First-principles data

Calculations on B3N2P (Cm) (+2.4% uniaxial strain along [010]) with GFN1-xTB (tight binding) yield a volume of 8.0 Å³/atom.

Calculations on tetragonal Hf3Nb2C5 (hafnium niobium carbide) (I4/mmm) with r2SCAN yield a volume of 12.0 Å³/atom.

With PET-MAD-S 1.6 (machine-learned potential), we obtain for rhombohedral lithium scandium tetrafluoride (R-3m) (at 1.5 GPa) a volume of 10.7 Å³/atom.

Calculations on TiMo (Cmmm) (+0.5% biaxial strain in the (001) plane) with AM05 yield a volume of 15.6 Å³/atom.

With PBE, we obtain for tetragonal AgCuIn2Se2S2 (P-4) a volume of 25.2 Å³/atom.

Measurements on SiO2 (P3121) find a volume of 12.62 Å³/atom (diffraction). With PET-OMAD-S (machine-learned potential), we obtain for monoclinic silica (C2) a volume of 17.3 Å³/atom.

Calculations on monoclinic CoPdSi2 (cobalt palladium silicide) (P21) (-1.5% biaxial strain in the (001) plane) with PET-OMat-S (machine-learned potential) yield a volume of 12.5 Å³/atom.

Calculations on monoclinic TiTa2NbC4 (titanium tantalum niobium carbide) (P2/m) with r2SCAN yield a volume of 11.0 Å³/atom.

With LDA, we obtain for cubic Nb-Ru-Pt compound NbRu2Pt (Fm-3m) a volume of 14.7 Å³/atom.

With PBEsol, we obtain for NbFeCo3Cu3 (P-4m2) (-2.4% uniaxial strain along [001]) a volume of 11.5 Å³/atom.

Calculations on SnGe (P63mc) (+0.8% uniaxial strain along [11-20]) with LDA yield a volume of 27.4 Å³/atom.

In experiments on ZnS (P63mc), the volume is 19.71 Å³/atom (8-layer polytype, diffraction). With PET-MAD-S 1.6 (machine-learned potential), we obtain for 8H-zinc sulfide (P63mc) a volume of 19.6 Å³/atom.

With PET-OMat-S (machine-learned potential), we obtain for orthorhombic ordered BaSi1.5Ge0.5 (Imm2) (+1.5% uniaxial strain along [010]) a volume of 26.7 Å³/atom.

With MACE-MPA-0 (machine-learned potential), we obtain for CuAu-ordered In0.5Ga0.5Sb (P-4m2) (-1.2% uniaxial strain along [100]) a volume of 32.7 Å³/atom.

With PBE+U, we obtain for cubic SrCr7O12 (strontium chromium oxide) (Im-3) a volume of 10.6 Å³/atom.

Calculations on trigonal CuCd2ZnO4 (copper cadmium zinc oxide) (P3m1) with MACE-MPA-0 (machine-learned potential) yield a volume of 14.4 Å³/atom.

Experimentally, ZrOS (P213) has a volume of 15.40 Å³/atom (diffraction). With WC, we obtain for tetragonal ZrOS (P4/nmm) a volume of 13.6 Å³/atom.

With TPSS, we obtain for ScPb2NbO6 (Pmm2) (-1.6% uniaxial strain along [010]) a volume of 13.9 Å³/atom.

Calculations on monoclinic Te8Se (C2) with PBE yield a volume of 34.0 Å³/atom.

Calculations on InScSe3 (P63/mmc) with LDA yield a volume of 25.6 Å³/atom.

Calculations on tetragonal TaNbCN (P4/mmm) (-2.4% biaxial strain in the (001) plane) with MACE-MPA-0 (machine-learned potential) yield a volume of 10.8 Å³/atom.

With r2SCAN, we obtain for orthorhombic Pt-Ni-Al compound PtNi2Al3 (Fmm2) a volume of 13.3 Å³/atom.

With GFN1-xTB (tight binding), we obtain for rhombohedral ordered GaP0.875As0.125 (R3) (+2% biaxial strain in the (0001) plane) a volume of 21.6 Å³/atom.

With PBE, we obtain for trigonal Zr2Nb4C3N3 (P3m1) (+2.4% biaxial strain in the (10-10) plane) a volume of 11.8 Å³/atom.

With PBEsol, we obtain for half-Heusler IrMnSb a volume of 18.3 Å³/atom.

With r2SCAN+D3(BJ), we obtain for trigonal ordered In0.25Ga0.75Se0.75S0.25 (P3m1) a volume of 24.9 Å³/atom.

In experiments on Sn (I41/amd), the volume is 27.06 Å³/atom (298 K, diffraction). With GFN1-xTB (tight binding), we obtain for white tin (tin) a volume of 22.2 Å³/atom.

With r2SCAN, we obtain for monoclinic CoPt3Ge4 (cobalt platinum germanide) (Pm) (+0.75% biaxial strain in the (001) plane) a volume of 15.6 Å³/atom.

With PET-MAD-S 1.6 (machine-learned potential), we obtain for Sc4InN5 (R-3m) (+0.75% biaxial strain in the (10-10) plane) a volume of 11.6 Å³/atom.

Calculations on InGaTe2 (P-6m2) with PBEsol+D3 yield a volume of 32.0 Å³/atom.

Calculations on orthorhombic Nb3Mo2CN4 (Amm2) (+1.5% biaxial strain in the (001) plane) with PBE yield a volume of 10.9 Å³/atom.

Calculations on tetragonal ordered SrZr0.5Ti0.5O3 (I4/m) (-1% uniaxial strain along [001]) with PBEsol yield a volume of 12.7 Å³/atom.